Computed values

ZrTaCu2 (No. 99), at p = 2 GPa by EAM (force field) => volume 15.1 Å³/atom
NiRu (No. 123) by PET-OMat-S (machine-learned potential) => shear modulus (Hill average) 108.0 GPa, Young's modulus (Hill average) 282.4 GPa, elastic constant C11 356.2 GPa, elastic constant C12 186.3 GPa, elastic constant C13 199.8 GPa, elastic constant C33 317.7 GPa
ordered CdS0.5Se0.5 (No. 187), (0001) biaxial strain, ε = +2.4% by HSE06 => computed band gap 0.61 eV
ZnO, (0001) biaxial strain, ε = -0.8% by PBEsol => energy relative to the unstrained cell 1.027 meV/atom, mean in-plane stress, positive in tension -1.742 GPa
TeMoO6 (No. 99) by rSCAN (remark: doubtful: it includes the strain energy of another functional's geometry) => energy of formation -1.50 eV/atom
Sr2CaTi2O7 (I4mm) by SevenNet-0 (machine-learned potential) => energy of formation -3.13 eV/atom
cubic Sr2NiWO6 (No. 225), at p = 2 GPa by PBE => largest spin moment on one atom 1.595 μB; vs expt.: Sr2NiWO6 (I4/m): ordered moment 1.9 μB (for Ni, give or take 0.2, at 1.5 K, by neutron diffraction, on a powder)
Na5AgF6 (P2/m), +0.8% uniaxial strain along [100] by PBE+D3 => computed smallest direct gap 2.571 eV
ordered CsCl0.5Br0.5 (No. 12), (001) biaxial strain, ε = +1.6% by PBEsol => volume 44.4 Å³/atom
TiRu3O8 (No. 12), -2% [001] uniaxial strain by MACE-MPA-0 (machine-learned potential) => volume 10.9 Å³/atom
PtMn (P4/mmm), +1% uniaxial strain along [001] by PBEsol (remark: doubtful: the run may have ended in a false, metastable or unconverged electronic or spin state) => lattice constant a 2.732 Å, lattice constant c 3.733 Å, density 14.90 g/cm³, mean distance to the nearest neighbour 2.686 Å, shortest distance from Mn to its first shell of neighbours 2.686 Å, longest distance from Mn to its first shell of neighbours 2.732 Å; vs expt.: unstrained PtMn (P4/mmm): a = 2.726, c = 3.712 Å (diffraction)
MoMnO4 (No. 65) by PBEsol => energy of formation -1.93 eV/atom; vs expt.: MoMnO4 (C2/m): formation enthalpy -284.8 kcal/mol (298 K, solution calorimetry)